## MgCd2Te3 (Imm2), temperature: 300
DFT (r2SCAN) results
c-axis lattice thermal conductivity at 300 K from the Boltzmann transport equation with r2SCAN: 4.92 W/(m K)

## triclinic Ti8O13 (P-1)
hybrid DFT (HSE06) results
maximum local moment m_max: 0.66 μ_B
saturation magnetic polarisation Js: 0.00 T
min(E_non-FM) − EFM: -20 meV per magnetic atom

## hexagonal Ba2CuZn (P63/mmc)
DFT (r2SCAN) results
ρ(300 K): 48.2 μΩ-cm

## orthorhombic Na5YO4 (Pbca)
hybrid DFT (HSE06) results
formation energy: -1.83 eV atom⁻¹

## UFe2Si2 (I4/mmm)
DFT (r2SCAN) results
formation energy: -0.42 eV atom⁻¹

## zinc-blende cadmium(II) sulfide (F-43m), (110) face
r2SCAN+rVV10 results
ionization potential: 6.27 eV
measured: CdS (phase not stated): ionisation energy 6.7 eV (single crystal, (110) face, 1x1 surface)

## tetragonal Ti2MnB2 (P4/mbm), (211) face, without spin polarization
DFT (r2SCAN) results
surface energy: 3.44 J m-2

## anti-CdI2-type dititanium monoxide (P-3m1)
DFT-PBEsol results
ρ(300 K): 22.6 μΩ-cm

## In3GaP4 (I-42m), (211) surface
DFT (r2SCAN) results
surface energy: 0.88 J m-2

## NaFe4As2 (R-3m), (0001) surface
DFT (r2SCAN) results
surface energy: 0.50 J m-2

## orthorhombic La3FeO6 (Cmc21)
HSE06, on the structure from r2SCAN+U results
electronic contribution to the dielectric constant: 3.95

## monoclinic Cd2ZnTe3 (Cc)
AMSET without the carriers' screening of phonons (r2SCAN's bands fitted to HSE06's, with spin-orbit coupling) results
Fröhlich scattering fraction for holes in the impurity-free crystal at 600 K: 93 %
AMSET p-type PF_best/PF_worst at 600 K and the optimal doping for the best axis: 1.0
maximum p-type power factor along the best axis at 600 K from AMSET: 12.7 μW/(cm K²)
hole conductivity σp from AMSET (10¹⁹ holes/cm³, 600 K): 38 S/cm
μp from AMSET at 600 K and 10¹⁹ holes/cm³: 24 cm²/Vs

## orthorhombic strontium indium oxide (Pnma)
r2SCAN+rVV10 results
atomic volume: 13.2 Å3/atom
measured: volume 13.10 Å³/atom (diffraction)

## hexagonal LuInO3 (P63cm)
r2SCAN+rVV10 results
ρ: 8.36 g/cc
energy relative to competing phases: 33 meV/atom
cohesive energy per atom: 6.04 eV atom⁻¹
measured: density 8.3 g/cm³

## cubic Dy3Cu3Sb4 (I-43d), (211) face
DFT (r2SCAN) results
remark: may be polar
surface energy: 1.09 J m-2

## monoclinic InTe5 (Cm), (201) face
r2SCAN+rVV10 results
remark: perhaps lowered by a distortion
surface energy: 0.32 J m-2

## orthorhombic Ti3Mo3B4 (Amm2), (100) face
DFT (r2SCAN) results
surface energy: 3.50 J m-2

## rhombohedral CsK(BH4)2 (R-3m)
strained cells' levels (r2SCAN, without spin-orbit coupling) results
electron deformation potential: 0.9 eV

## rhombohedral ordered ZnSe0.5S0.5 (R3m)
DFT (r2SCAN) results
atomic volume: 21.1 Å3/atom

## tetragonal Ga2SnTe (I-42d), gap: HSE06, wavelength: 193, thickness: 500
an independent-particle absorption spectrum (r2SCAN+rVV10, shifted to HSE06's gap) results
calculated absorption onset relative to the band gap: 0.11 eV
real refractive index (193 nm): 0.97
birefringence (λ = 193 nm): 0.237

## AlB2-type tantalum diboride, (10-11) face
DFT (r2SCAN) results
work function φ: 4.43 eV
measured: TaB2 (P6/mmm): work function 4.09 eV (298 K)

## hexagonal ScZrPt6 (P63/mmc)
DFT (r2SCAN) results
bulk elastic modulus: 227 GPa

## cubic gold (Pm-3n)
DFT (r2SCAN) results
atomic volume: 18.2 Å3/atom
measured: Au (Fm-3m): volume 16.88 Å³/atom (293 K, diffraction)

## cubic Th3In2C (P4132)
DFT (r2SCAN) results
atomic volume: 24.9 Å3/atom